Within PBEsol, at 300 K with vibrations, IrHoGe₂ (space group Immm) is found to have a PBEsol volume at 300 K including vibrational effects of 18.57 Å³ per atom. In the lab, it shows a volume of 18.65 Å³/atom (diffraction).
Within DFT-r2SCAN, Ta₃KO₅F₆ (space group P-6) is found to have a formation energy per atom of -3.31 eV/atom.
Pt₂SbTe (space group R-3m) was studied in r2SCAN+rVV10, where its formation energy per atom equals -0.32 eV/atom.
Bi₆NdSr (space group Fm-3m) was studied in r2SCAN+rVV10 (remark: 4f moments left out), where its magnetization M equals 0.00 μB/atom.
Within r2SCAN, of the electrons alone, at long wavelengths, Al₂MgSe₄ (space group R-3m) is found to have a refractive index n of 2.252 and a linear birefringence of 0.116.
RbNaCuI3 (space group Cmcm) was studied in r2SCAN+rVV10, where its static ε_r equals 6.3.
Ti₂BiRbO₆ (space group P4/mmm) was studied in r2SCAN+rVV10, where its magnetization M equals 0.00 μB/atom.
Cs3H(SH)2 (space group C2/m) was studied in r2SCAN+rVV10, where its mean atomic volume equals 26.5 Å³ per atom.